{"formula": "wurtzite GaAs", "case": "(0001)-plane biaxial strain: +0.75%", "xc": "DFT-PBEsol", "energy difference ΔE with respect to the unstrained lattice [meV/atom]": 1.279, "avg. in-plane stress (+ = tension) [GPa]": 1.194}
{"formula": "trigonal LaAgOSe", "sg": "P3m1, no. 156", "xc": "DFT-HSE06", "calculated minimum direct band gap [eV]": 0.917}
{"formula": "rhombohedral BaPbS₂", "sg": "R3̄m, no. 166", "case": "[112̄0] axis strained uniaxially by -3%", "xc": "DFT-PBE", "calculated VBM–CBM gap [eV]": 1.9}
{"formula": "lithium niobite (LiNbO₂)", "case": "(0001)-plane biaxial strain: -0.5%", "xc": "DFT-PBE", "a-axis length [Å]": 2.905, "lattice constant c [Å]": 10.54, "ρ [g cm⁻³]": 5.687, "nearest-neighbor distance averaged over all atoms [Å]": 2.128, "smallest first-neighbour distance of oxygen [Å]": 2.123, "longest center-to-vertex distance in the O coordination polyhedron [Å]": 2.142, "experiment": "unstrained LiNbO2 (hexagonal, P63/mmc): a = 2.906, c = 10.447 Å (X-ray powder diffraction)"}
{"formula": "Ta2Al3C4", "sg": "P63/mmc", "case": "-1% biaxial strain in the (11-20) plane", "xc": "MACE-MPA-0 (machine-learned potential)", "cell volume per atom [Å3/atom]": 11}
{"formula": "trigonal MgCoO₂", "sg": "P3m1, no. 156", "xc": "rigid-ion Morse (force field)", "remark": "not the ground state", "G_Hill [GPa]": 31.45, "polycrystalline Young's modulus (Hill) [GPa]": 86.63, "c11 [GPa]": 170.5, "c12 [GPa]": 111.2, "c13 [GPa]": 98.60, "c33 [GPa]": 124.5}
{"formula": "PdCuPtSn", "sg": "F-43m", "case": "at 5 GPa", "xc": "DFT-PBE", "mean density of states in a window of roughly ±0.2 eV centred on EF [states/eV per atom]": 0.388, "average Fermi velocity [10⁵ m/s]": 9.285}
{"formula": "trigonal Ga₂AlN₃", "sg": "P3m1, no. 156", "xc": "HSE06@PBE", "calculated VBM–CBM gap [eV]": 3.9, "experiment": "Ga2AlN3 (alloy, P63mc): band gap = 4.09 eV (film, photoluminescence peak)"}